Simulation summary

r2SCAN gives a Mo dopant on a vanadium site in alpha-Sr2VO4 (1 out of 5) a mean density of states in a window of roughly ±0.4 eV centred on EF of 0.220 states/eV per atom, a spin polarization near EF of 74.72 %, a total spin magnetic moment of the cell of 5.869 μ_B and a largest on-site spin moment of 1.055 μ_B.
PBEsol predicts that a (11-20)-oriented LaPt4CuGa2 surface [R-3m] (10.6 Å slab) has a computed band gap of 0.00 eV.
Measurements on WO3 (phase not stated) find a Debye temperature of 380 K (1 to 55 K, calorimetric, heat capacity). PBEsol gives tungstic oxide [Cc] a VRH shear modulus G of 40.30 GPa, an aggregate Young's modulus Y (VRH) of 99.66 GPa, a Poisson's ratio (Voigt–Reuss–Hill average) of 0.237, a longitudinal wave speed cL in a polycrystal of 4.108 km/s, a transverse acoustic velocity vT in polycrystalline form of 2.413 km/s and a Debye temperature from elastic wave velocities of 331.1 K.
PBEsol gives the (10-10) surface of Ba6Pt2Au [P-31m] (20.5 Å film) a mean density of states in a window of roughly ±0.2 eV centred on EF of 0.715 states/eV per atom.
r2SCAN predicts that a Hf dopant on a Zr site in ScZrRuFe [F-43m] (1 out of 8) has a length of lattice vector a of 6.355 angstrom, a mean distance between the dopant and its 8 nearest neighbours of 2.745 angstrom and a relative change in volume per atom of -0.206 %.
vdW-DF2 gives a Sb dopant on a Nb site in WC-type niobium mononitride (1 out of 18) a mean density of states in a window of roughly ±0.4 eV centred on EF of 0.141 states/eV per atom.
HSE06 predicts that Sc substituting for Ti in TiGa6 [P63/mmc] (1 in 6) has a mean density of states in a window of roughly ±0.4 eV centred on EF of 0.317 states/eV per atom.
Measurements on MnSn2 (I4/mcm) find an ordered moment of 2.33 μB (for Mn, neutron diffraction). mBEEF gives manganese distannide [I4/mcm] a mean density of states in a window of roughly ±0.4 eV centred on EF of 0.633 states/eV per atom, a spin polarization near EF of -39.32 % and a largest on-site spin moment of 3.690 μ_B.
BEEF-vdW predicts that a (111)-oriented Pd2P surface [Fm-3m] (13.0 Å slab) (remark: doubtful) has a mean density of states in a window of roughly ±0.2 eV centred on EF of 0.653 states/eV per atom.
r2SCAN predicts that the neutral F interstitial in Sn3Ge12Si [P3m1] (supercell of 48 atoms) has a largest displacement of a host atom of 0.124 angstrom.
LDA predicts that a neutral La interstitial in La4Pt [I4/m] (25-atom cell) has a mean density of states in a window of roughly ±0.4 eV centred on EF of 1.303 states/eV per atom.
r2SCAN gives the (11-20) surface of CdZn4S2Te3 [R3m] (4.2 Å film) an ionization energy of 5.88 eV.
r2SCAN gives a (11-20)-oriented Mg2CdHgSe4 surface [P3m1] (6.4 Å slab) an ionization energy of 6.01 eV.
r2SCAN+rVV10 gives a two-dimensional structure of HfZrPtSe6 [Cm] (2L) an ionization energy of 5.68 eV.
HSE06 predicts that the (100) surface of Pb4SnSe2Te3 [I4mm] (8.9 Å film) has a computed minimum direct energy gap of 1.128 eV.
PBEsol predicts that a (100)-oriented Pt2Al surface [Pnma] (10.8 Å slab) has an E_surf of 2.14 J m-2.